{"compound": "Y6TeO12", "space_group": "R-3", "method": "G0W0 with spin-orbit coupling", "theoretical energy gap [eV]": 5.6}
{"compound": "Sr₃Fe₃TaSi₂O₁₄", "space_group": "P321", "method": "HSE06", "theoretical energy gap [eV]": 4.2}
{"compound": "CaCu₂S₂", "space_group": "P3̄m1", "method": "HSE06", "theoretical energy gap [eV]": 2.5}
{"compound": "Ba₃Sc(CO₃)F₇", "space_group": "Pnma", "system": "non-spin-polarized", "method": "HSE06+D3", "theoretical energy gap [eV]": 7.2}
{"compound": "BaAu₂S₂", "space_group": "I4₁/amd", "method": "HSEsol", "theoretical energy gap [eV]": 2.4, "experiment": "optical gap = 2.49 eV (at an unstated temperature)"}
{"compound": "chalcopyrite MgSnP₂", "method": "HSE06", "theoretical energy gap [eV]": 2.1}
{"compound": "ZrGeO4", "space_group": "I41/a", "method": "HSE06", "theoretical energy gap [eV]": 5.8}
{"compound": "Ca₃Nb₂O₈", "space_group": "C2/m", "method": "r²SCAN+rVV10", "theoretical energy gap [eV]": 4.4}
{"compound": "KTbSe₄", "space_group": "P4/nbm", "method": "HSE06", "remark": "4f levels left out", "theoretical energy gap [eV]": 1.2, "experiment": "band gap = 1.65 eV (UV-vis reflectance)"}
{"compound": "AgCuHgSiTe₄", "space_group": "I4̄", "method": "HSE06", "theoretical energy gap [eV]": 0.7}
{"compound": "HgZn2Te3", "space_group": "Cc", "method": "r2SCAN", "theoretical energy gap [eV]": 0.9}
{"compound": "HfSnO₄", "space_group": "Cmmm", "method": "DD-RSH-CAM with spin-orbit coupling", "theoretical energy gap [eV]": 5.5}
{"compound": "Co5Ni", "space_group": "P-62m", "method": "r2SCAN", "theoretical energy gap [eV]": 0.0}
{"compound": "IrPTe", "space_group": "Pbca", "method": "HSE06+D3", "theoretical energy gap [eV]": 1.7}
{"compound": "SiTe", "space_group": "R3m", "method": "HSE06", "theoretical energy gap [eV]": 0.1, "experiment": "SiTe (amorphous): optical gap = 1.24 eV (mobility edge to mobility edge transition, pump-probe reflectivity)"}
{"compound": "TiSiO4", "space_group": "I41/amd", "method": "HSE06", "theoretical energy gap [eV]": 4.4}
{"compound": "CsAsF₄", "space_group": "P2₁", "method": "PBE0", "theoretical energy gap [eV]": 7.0}
{"compound": "MgTiN₂", "space_group": "I4₁/amd", "method": "HSE06", "theoretical energy gap [eV]": 0.8}
{"compound": "SnAsSe", "space_group": "Pnna", "method": "HSE06+D3", "theoretical energy gap [eV]": 1.6}
{"compound": "AgCdGaTe₃", "space_group": "C222", "method": "HSE06", "theoretical energy gap [eV]": 0.9}
{"compound": "BaTeS3", "space_group": "Pnma", "method": "HSE06", "theoretical energy gap [eV]": 2.8}
{"compound": "Mg2ZnSe2S", "space_group": "Cmc21", "method": "HSE06", "theoretical energy gap [eV]": 3.5}
{"compound": "ZnAl₂GeN₄", "space_group": "I4̄2m", "method": "r²SCAN+rVV10", "theoretical energy gap [eV]": 3.4}
{"compound": "Y₃SbO₇", "space_group": "Cmcm", "method": "r2SCAN", "theoretical energy gap [eV]": 3.8}
{"compound": "KNdO₂", "space_group": "R3̄m", "method": "an optimally tuned hybrid", "remark": "4f levels left out", "theoretical energy gap [eV]": 6.0}
{"compound": "MgAgAs", "space_group": "Pnma", "method": "HSE06", "theoretical energy gap [eV]": 0.0}
{"compound": "CdAlSbTe", "space_group": "R3m", "method": "an optimally tuned hybrid with spin-orbit coupling", "theoretical energy gap [eV]": 1.6}
{"compound": "Sr₄ZrN₄", "space_group": "P1̄", "method": "HSE06", "theoretical energy gap [eV]": 1.8}
{"compound": "ThSbN", "space_group": "C2/m", "method": "HSE06", "theoretical energy gap [eV]": 0.0}
{"compound": "CuMgVO4", "space_group": "Cmcm", "method": "DD-r²SCANH with spin-orbit coupling", "theoretical energy gap [eV]": 2.9}
{"compound": "LiAgO", "space_group": "I4/mmm", "method": "r2SCAN", "theoretical energy gap [eV]": 1.5}
{"compound": "Ca2PbSiN4", "space_group": "I-42m", "method": "HSE06", "theoretical energy gap [eV]": 0.8}